We ran BLYP+D3(BJ) on gallium selenide (GaSe) (space group No. 38) and found that its calculated E_g is 1.0 eV. When GaSe (P-6m2) is measured, the band gap is 1.98 eV (modulated reflectance at room temperature).
When the (11-20) facet of LaNi2In (space group No. 166) (d_slab = 11.1 Å) is calculated with SCAN+rVV10, the calculated E_g is 0.0 eV.
We ran HSE12 on the (101) surface of Ta4GaB (space group P4/mcc) (9.6 Å film) and found that its calculated E_g is 0.0 eV.
When the (100) facet of LaPtPdAl2 (space group No. 129) (d_slab = 8.7 Å) is calculated with HSE12s, the calculated E_g is 0.0 eV.
We ran GGA-PBEsol on Ti3Pd3Si2Ge (space group No. 174) and found that its calculated E_g is 0.0 eV.
We ran GGA-PBEsol on Eu2CoRu3Si4 (space group C222) and found that its calculated E_g is 0.0 eV.
When the (110) surface of CdSn3Se4 (space group P4/mmm) (11.8 Å film) is calculated with r²SCAN, the calculated E_g is 0.4 eV.
We ran GGA-PBEsol on the (110) facet of Nb2WMo (space group No. 216) (d_slab = 9.0 Å) and found that its calculated E_g is 0.0 eV.